Simulation summary

Crystal & Space group & Case & Functional & Remark & Result & measured \\
\hline
ScCu$_4$Al & F$\bar{4}$3m & Si-on-Al substitution, 1 in 4 & SOGGA & - & electronic density of states near the Fermi level (within about 0.4 eV) 0.274 states/eV per atom & - \\
B2 VRu & - & Sb-on-Ru substitution, 1 in 16 & optB88-vdW & - & electronic density of states near the Fermi level (within about 0.4 eV) 1.436 states/eV per atom & - \\
Fe6AlGe & P-6m2 & neutral Fe vacancy (site 1 of 2), 24-atom cell & HSE06 & - & electronic density of states near the Fermi level (within about 0.4 eV) 0.376 states/eV per atom; spin polarization near the Fermi level -35.63 %; total magnetic moment per cell 46.91 Bohr magnetons; max. atomic spin moment m$_s$ 3.003 Bohr magnetons & - \\
Hf5Ta2C7 & P-1 & - & rev-vdW-DF2 & - & electronic density of states near the Fermi level (within about 0.4 eV) 0.203 states/eV per atom & - \\
Ti$_6$ZnAl & Pm$\bar{3}$ & - & MS-B86bl & - & electronic density of states near the Fermi level (within about 0.4 eV) 1.173 states/eV per atom & - \\
Mg$_2$Rh$_5$GaB$_2$ & P4/mbm & - & mBEEF & - & electronic density of states near the Fermi level (within about 0.4 eV) 0.257 states/eV per atom & - \\
MgLa$_2$IrRh$_2$Ga$_4$ & I2$_1$2$_1$2$_1$ & - & r2SCAN & - & electronic density of states near the Fermi level (within about 0.4 eV) 0.676 states/eV per atom; energy relative to the composition-weighted average of MgLa$_2$Ir$_3$Ga$_4$ and MgLa$_2$Rh$_3$Ga$_4$ in their P$\bar{4}$m2 forms 0.201 meV/atom & - \\
Ti$_8$Ru$_3$Pd & P4/mmm & neutral missing Pd atom, 48-atom cell & r2SCAN & - & electronic density of states near the Fermi level (within about 0.4 eV) 0.920 states/eV per atom & - \\
Au & Fm-3m & In substituting for Au, 1 in 27 & SOGGA & doubtful & electronic density of states near the Fermi level (within about 0.4 eV) 0.334 states/eV per atom & - \\
BaCuBiAs & P4/nmm & neutral Ba vacancy, 32-atom cell & r²SCAN+D4 & - & electronic density of states near the Fermi level (within about 0.4 eV) 0.536 states/eV per atom & - \\
tetragonal spinel MnV$_2$O$_4$ & I4$_1$/amd & Co-on-vanadium substitution, 1 in 8 & r²SCAN+rVV10 & not the ground state; doubtful: the cells may differ in a second way, such as a distortion that only some of them made, so their differences needn't come from the stated change & electronic density of states near the Fermi level (within about 0.4 eV) 0.368 states/eV per atom & - \\
In4Al2N5As & Cm & neutral Al vacancy (4-fold site), 36-atom cell & LDA & - & electronic density of states near the Fermi level (within about 0.4 eV) 0.161 states/eV per atom & - \\
Ba$_2$Pd$_6$SnSb & C2/m & neutral missing Ba atom, 30-atom cell & HSE06 & - & electronic density of states near the Fermi level (within about 0.4 eV) 0.347 states/eV per atom & - \\
Sc$_3$ZrO & Cm & neutral missing Zr atom (13-fold site), 30-atom cell & PBEsol & - & electronic density of states near the Fermi level (within about 0.4 eV) 1.082 states/eV per atom & - \\
SrLa$_2$Bi$_9$ & P4/mmm & - & HSE06 & - & electronic density of states near the Fermi level (within about 0.4 eV) 0.452 states/eV per atom & - \\
9R-barium ruthenate & R$\bar{3}$m & Na-on-Ba substitution (site 2 of 2), 1 in 6 & HSE06 & doubtful: the cell isn't fully relaxed & electronic density of states near the Fermi level (within about 0.4 eV) 0.337 states/eV per atom & - \\
Sc5AsTe5 & C2/m & neutral Sc vacancy (site 3 of 3), 33-atom cell & HSE06 & - & electronic density of states near the Fermi level (within about 0.4 eV) 0.258 states/eV per atom & - \\
Ta$_3$B$_4$ & Immm & Sr-on-Ta substitution (7-fold site), 1 in 15 & LDA & - & electronic density of states near the Fermi level (within about 0.4 eV) 0.237 states/eV per atom & - \\
ordered Sn$_{0.5}$Ge$_{0.5}$ & P$\bar{1}$ & neutral missing Ge atom (site 3 of 3), 24-atom cell & r2SCAN & - & electronic density of states near the Fermi level (within about 0.4 eV) 0.185 states/eV per atom & - \\
L21 FeCo$_2$Ge & - & In-on-Fe substitution, 1 in 8 & PBEsol & - & electronic density of states near the Fermi level (within about 0.4 eV) 1.003 states/eV per atom; spin polarization near the Fermi level -61.84 %; total magnetic moment per cell 40.34 Bohr magnetons; max. atomic spin moment m$_s$ 2.865 Bohr magnetons & - \\
Zr4SnPN2 & P-6m2 & - & PBEsol & - & electronic density of states near the Fermi level (within about 0.4 eV) 0.381 states/eV per atom & - \\
Pd$_{14}$ZnAl & P4/mmm & - & PBEsol & - & electronic density of states near the Fermi level (within about 0.4 eV) 1.103 states/eV per atom & - \\
SnSi$_5$C$_4$Ge$_2$ & Pm & - & vdW-DF-cx & - & electronic density of states near the Fermi level (within about 0.4 eV) 0.166 states/eV per atom & - \\
PtPd$_3$Te$_8$ & C2/m & P-on-Te substitution (site 2 of 3), 1 in 24 & PBEsol & - & electronic density of states near the Fermi level (within about 0.4 eV) 0.431 states/eV per atom & - \\
tantalum disilicide & P3$_2$12 & vanadium-on-Si substitution, 1 in 18 & r2SCAN & - & electronic density of states near the Fermi level (within about 0.4 eV) 0.325 states/eV per atom & - \\
ZnV$_2$O$_4$ & P3m1 & - & WC & - & electronic density of states near the Fermi level (within about 0.4 eV) 0.581 states/eV per atom; spin polarization near the Fermi level 80.85 %; max. atomic spin moment m$_s$ 1.826 Bohr magnetons & ZnV2O4 (Fd-3m): ordered moment 0.65 μB (for V, in the slightly tetragonal phase below 51 K, at 1.8 K, by neutron diffraction, on a powder) \\
ZrIr$_2$Zn & Fm$\bar{3}$m & Pd-on-Ir substitution, 1 in 16 & r2SCAN & - & electronic density of states near the Fermi level (within about 0.4 eV) 0.279 states/eV per atom & - \\
Au5Ag2 & P-1 & neutral Au-on-Ag antisite, 28-atom cell & r2SCAN & - & electronic density of states near the Fermi level (within about 0.4 eV) 0.260 states/eV per atom & - \\
W$_2$Ir$_9$Pd & P4/mmm & neutral Ir-on-W antisite defect, 48-atom cell & r2SCAN & - & electronic density of states near the Fermi level (within about 0.4 eV) 0.681 states/eV per atom & - \\
Cu$_4$In$_3$Sn & Pmm2 & Ga-on-In substitution (site 2 of 3), 1 in 12 & r²SCAN+SOC & - & electronic density of states near the Fermi level (within about 0.4 eV) 0.287 states/eV per atom & - \\
La$_8$Bi$_3$Te$_4$Se & R$\bar{3}$m & - & rev-vdW-DF2 & - & electronic density of states near the Fermi level (within about 0.4 eV) 0.488 states/eV per atom & - \\
BaCu$_3$O$_4$ & Cmmm & - & PBEsol & - & electronic density of states near the Fermi level (within about 0.4 eV) 0.328 states/eV per atom; spin polarization near the Fermi level 4.51 %; max. atomic spin moment m$_s$ 0.206 Bohr magnetons & - \\